DFT results

When ordered Hf0.25Ti0.75O2 [Immm, #71] is calculated with GFN1-xTB (tight binding), the volume is 10 Å³/atom.
When Cd7S5SeTe [R3m, #160] (at 1.5 GPa) is calculated with MACE-MPA-0 (machine-learned potential), the volume is 22 Å³/atom.
We ran HSE06 on I6In2LaNa [R3, #146] (-3% uniaxial strain along [0001]) and found that its volume is 46 Å³/atom.
We ran PBEsol on CPbZr2 MAX phase and found that its volume is 18 Å³/atom.
We ran SevenNet-l3i5 (machine-learned potential) on Ba2HO3Ti [Immm, #71] and found that its volume is 16 Å³/atom.
We ran r²SCAN+D3(BJ) on C9H5N [P-1, #2] (at 1 GPa) and found that its volume is 10 Å³/atom. Experimentally, C9H5N (P-1) at ambient pressure has a volume of 11.57 Å³/atom (173 K, diffraction).
We ran PBEsol on AuBi4Pd5 [Immm, #71] and found that its volume is 21 Å³/atom.
We ran MACE-MPA-0 (machine-learned potential) on Ba2IrO6Sc [P4/mmm, #123] (P4/mmm order with 67% unlike pairs) and found that its volume is 14 Å³/atom.
When Pb4Se3SrTe2 [Cm, #8] is calculated with PBEsol, the volume is 31 Å³/atom.
When Al6CuIr2Ni [Amm2, #38] is calculated with r2SCAN, the volume is 14 Å³/atom.
When germania [C2/m, #12] (+0.5% uniaxial strain along [001]) is calculated with r2SCAN, the volume is 22 Å³/atom. Experiment gives unstrained GeO2 (P42/mnm) a volume of 9.26 Å³/atom (diffraction).
When Au2LaPbZn [P4/nmm, #129] is calculated with r2SCAN, the volume is 24 Å³/atom.
When As5Ga6P [C2, #5] (+1% uniaxial strain along [100]) is calculated with r2SCAN, the volume is 22 Å³/atom.
When BiMg2O6Sc [R3, #146] is calculated with HSEsol, the volume is 11 Å³/atom.
When In4NSb3 [R3m] (at 4.5 GPa) is calculated with MACE-MPA-0 (machine-learned potential), the volume is 28 Å³/atom.
We ran PET-MAD-S 1.6 (machine-learned potential) on MgScRhPt [F-43m] and found that its volume is 16 Å³/atom.